At the DFT (PBEsol) level, tantalum(IV) carbide in F-43m shows a D(E) averaged from about 0.2 eV below to about 0.2 eV above EF of 0.360 states/eV per atom and a Fermi velocity averaged over the Fermi surface of 6.942 10⁵ m/s. At the AM05 level, the (11-20) surface of Ga3Al2Sb5 in R3m (8.8 Å film) shows a VBM depth below vacuum of 4.5 eV. According to DFT (PBE), LaCu2Sn2 in P4/nmm has a mean atomic volume of 22 Å³/atom. Experiment gives it a volume of 20.94 Å³/atom (diffraction). According to r2SCAN meta-GGA, MoSeTe in Cm (remark: doubtful) has an electron effective mass of 0.62 m0. At the DFT (PBEsol) level, a thin (100)-oriented layer of ordered Ba0.8Sr0.2 (around 11 Å thick, {210} surface in the parent cubic setting, substitutional La on the outermost Ba sites) shows a workfunction of 2.6 eV. According to DFT-LDA, the (101) surface of Mg2Ni intermetallic in I4/mcm (d_slab = 5.9 Å) has an average nearest-neighbor distance ⟨dNN⟩ of 2.468 angstrom, a height difference between the highest and lowest nuclei in the film of 4.545 angstrom and a minimum atomic pair distance r_min of 2.370 angstrom. At the Stillinger-Weber (force field) level, Cd2Zn3S4Se in R3m shows a mean atomic volume of 22 Å³/atom. According to DFT (PBEsol), the point defect Ge_Al in magnesium zinc aluminum sulfide MgZnAl4S8 in I-4m2 (1 out of 8) has a substitution energy E_sub of 2.5 eV. At the HSE06@PBE level, a freestanding sheet of Sn2Pt2S3Se5 in Pm (2 layers thick) shows a calculated min. direct gap of 1.758 eV. According to MS2, the (11-20) surface of InAlSb2 in R3m (9.0 Å film) (remark: doubtful: it includes the strain energy of another functional's geometry) has a specific surface energy of 0.5 J/m^2. According to PBE0@PBE, corundum-type diindium trioxide has a calculated energy band gap of 3.1 eV. Experiment gives it an optical gap of 3.7 eV (corundum (α)). At the r²SCAN+rVV10 level, a neutral Sn vacancy in α-SnO in P4/nmm (32-atom cell) shows a D(E) averaged from about 0.4 eV below to about 0.4 eV above EF of 0.104 states/eV per atom. According to PET-OMat-S (machine-learned potential), the (100) surface of Ru4Cu3Al3 intermetallic in C2/m (d_slab = 21.8 Å) has a specific surface energy of 1.4 J/m^2. According to DFT (PBEsol), a neutral N vacancy in TaNbN in P3m1 (27-atom cell) has a D(E) averaged from about 0.4 eV below to about 0.4 eV above EF of 0.491 states/eV per atom. According to PET-MAD-S 1.6 (machine-learned potential), the strontium silicide SrSi6 in Cmcm has a mean atomic volume of 19 Å³/atom. According to PBE0@PBE, O substituting for C in rhombohedral graphite (C) in R-3m (1 in 32) (remark: doubtful) has a calculated max. energy gap near EF of 1.395 eV. Experimentally, undoped C (diamond, Fd-3m) has a band gap of 5.47 eV.